Q: What does HSE06 give for BaCaHgP2 [Cmc21]?
A: The computed band gap Eg is 1.18 eV.

Q: What does HSE06 give for Y5NbN6 [C2/m]?
A: The computed band gap Eg is 0.00 eV.

Q: What does r2SCAN give for Sr2MgSi2O7 [P21/c]?
A: The computed band gap Eg is 5.26 eV.
In experiments on Sr2MgSi2O7 (P-421m), the optical gap is 7.29 eV (powder, 10 K, host exciton peak in synchrotron VUV excitation spectrum).

Q: What does HSE06 give for SrV2O(PO4)2 [Pnma]?
A: The computed band gap Eg is 2.43 eV.

Task: estimate the r2SCAN result for AgPu(PO4)2 [P-1].
Answer: computed band gap Eg 0.88 eV

Task: estimate the HSE06 result for Tm2Cu2O5 [Pna21] (remark: 4f levels left out).
Answer: computed band gap Eg 3.62 eV

Task: estimate the HSE06 result for Ra2LuPaO6 [Fm-3m].
Answer: computed band gap Eg 5.37 eV

Q: What does r2SCAN give for BaCa2Mg [P4mm]?
A: The computed band gap Eg is 0.00 eV.

Q: What does HSE06 give for CsNaSnF6 [P312]?
A: The computed band gap Eg is 7.83 eV.

Q: What does HSE06 give for Ca2FeIr2 [Immm]?
A: The computed band gap Eg is 0.00 eV.

Q: What does HSE06 give for K2Li2USe4 [C2/m]?
A: The computed band gap Eg is 2.28 eV.

Task: estimate the r2SCAN+U result for Li2CaUCl8 [P-1].
Answer: computed band gap Eg 1.86 eV

Q: What does HSE06 give for C36H30I2P2Pd [P-1]?
A: The computed band gap Eg is 2.90 eV.

Q: What does HSE06 give for TaNb2WSe8 [Imm2]?
A: The computed band gap Eg is 0.09 eV.

Task: estimate the r2SCAN+U+rVV10 result for CrNp2Cl8 [C2/m].
Answer: computed band gap Eg 1.20 eV

Q: What does HSE06 give for Li4Y3BiSe8 [R-3m]?
A: The computed band gap Eg is 2.61 eV.

Q: What does HSE06 give for KAg3O2 [Ibam]?
A: The computed band gap Eg is 1.75 eV.

Q: What does HSE06 give for LiGa(NH2)4 [P21]?
A: The computed band gap Eg is 4.60 eV.

Task: estimate the HSE06 result for CsHgAmSe3 [Cmcm].
Answer: computed band gap Eg 1.02 eV

Task: estimate the r2SCAN+rVV10 result for BaZrI6 [C2/m].
Answer: computed band gap Eg 1.92 eV

Task: estimate the HSE06 result for KLiAg2Cl6 [P1].
Answer: computed band gap Eg 0.08 eV

Q: What does HSE06 give for Y4ZnN2S [P-6m2]?
A: The computed band gap Eg is 0.00 eV.

Q: What does HSE06 give for Na2Mn2Br7 [C2/m]?
A: The computed band gap Eg is 0.76 eV.

Q: What does HSE06 give for Sm2Co(SO4)2(TeO3)2 [P-1] (remark: 4f levels left out)?
A: The computed band gap Eg is 4.69 eV.

Q: What does r2SCAN give for MgNi2Si [Pnma]?
A: The computed band gap Eg is 0.00 eV.

Q: What does HSE06 give for Bi2SF4 [P42/mnm]?
A: The computed band gap Eg is 2.41 eV.

Q: What does HSE06 give for VMoO5 [Cm]?
A: The computed band gap Eg is 2.35 eV.
In the lab, VMoO5 (P4/n) shows an optical gap of 0.9 eV (direct allowed plot, lower of two edges, photoacoustic spectroscopy).

Q: What does HSE06 give for K2ZnSnBr6 [R3]?
A: The computed band gap Eg is 3.46 eV.

Q: What does r2SCAN+rVV10 give for TlCdBr2F [P21/m]?
A: The computed band gap Eg is 3.65 eV.

Q: What does HSE06 give for NbV2Se4 [C2/m]?
A: The computed band gap Eg is 0.76 eV.

Q: What does r2SCAN give for SrMg2Ag2Ga2 [R-3m]?
A: The computed band gap Eg is 0.00 eV.

Task: estimate the HSE06 result for scandium(III) sulfide (Sc2S3) [R-3].
Answer: computed band gap Eg 2.44 eV
Measurements on Sc2S3 (Fddd) find a band gap of 2.53 eV (powder, diffuse reflection spectroscopy).